[DFT (PBE)] SiO2, (0001) slab, roughly 7 Å in thickness, outermost O sites occupied by S: valence band maximum below the vacuum level = 7.13 eV
[DFT (PBE)] monoclinic Zn5S3Se2 (Cm): computed largest spacing between adjacent energy levels near the Fermi level = 1.405 eV, computed energy of the lowest unoccupied state relative to the highest occupied state = 1.405 eV
[r2SCAN meta-GGA] cubic Co3NiSi8 (Pm-3m), As_{Si}, site fraction 1/16: a-axis lattice constant = 5.340 Å, average bond length at the dopant site (4 nearest neighbors) = 2.322 Å, relative change in volume per atom = 0.979 %
[DFT (PBEsol)] trigonal Ca2AsCl (P3m1), neutral V_{Ca} (4-fold site), 36-atom supercell, +1.5% in-plane biaxial strain, (0001)-oriented in the ordered crystal's frame (remark: doubtful): net spin magnetisation per cell = 2 μ_B
[DFT (PBE)] rhombohedral Mg2SnGeO6 (R3): a-axis lattice constant = 5.181 Å, lattice parameter c = 14.04 Å
[DFT (PBEsol)] monoclinic GeSi3O8 (C2), neutral V_{Si} (site 2 of 2), calculated in a cell of 24 atoms: average displacement of first-nearest-neighbor atoms away from the defect site = -0.240 Å, maximum displacement of a host atom from its unrelaxed position = 0.937 Å
[HSE06@PBE] monoclinic MgZnO2 (Pm): computed largest spacing between adjacent energy levels near the Fermi level = 3.561 eV, computed energy of the lowest unoccupied state relative to the highest occupied state = 3.561 eV [observed: Mg0.5Zn0.5O (alloy): band gap 4.5 eV (film)]
[r2SCAN meta-GGA] orthorhombic GaAl4Sb5(100) surface (Imm2), d_slab = 6.5 Å: valence band maximum below the vacuum level = 5.08 eV
[PW91] rock-salt HfN(001) surface, d_slab = 6.8 Å (remark: doubtful: it includes the strain energy of another functional's geometry): surface energy per unit area = 1.45 J m⁻²
[WC] 2H delafossite CuGaO2, neutral V_{Ga}, 32-atom supercell at -1% (0001) epitaxial strain: computed largest spacing between adjacent energy levels near the Fermi level = 1.004 eV, computed energy of the lowest unoccupied state relative to the highest occupied state = 0.000 eV [observed: undoped CuGaO2 (phase not stated): optical gap 3.6 eV (direct absorption edge, at F and L points)]
[DFT (PBEsol)] CoAg, (11-20) slab, roughly 8 Å in thickness, outermost Ag sites occupied by Al: computed bandgap = 0.00 eV
[GLLB-SC] monoclinic Sr2ZnWO6: computed lowest direct bandgap = 5.220 eV
[DFT (PBEsol)] Ti2Mo2CN (I-4m2): a-axis lattice constant = 4.200 Å, lattice parameter c = 8.423 Å
[DFT (PBEsol)] pyrite-type FeSe2: formation energy from the elements = -0.45 eV/atom [observed: FeSe2 (Pnnm): formation enthalpy -108.7 kJ/mol, or -0.3755 eV/atom (powder, 298.15 K, assessed thermochemical data)]
[PBEsol+D3(BJ)] Cd2SbPS6 (Cm): computed lowest direct bandgap = 1.387 eV
[DFT (PBE)] rhombohedral Mg2CdZnO4 (R3m): average electron effective mass = 0.24 m_e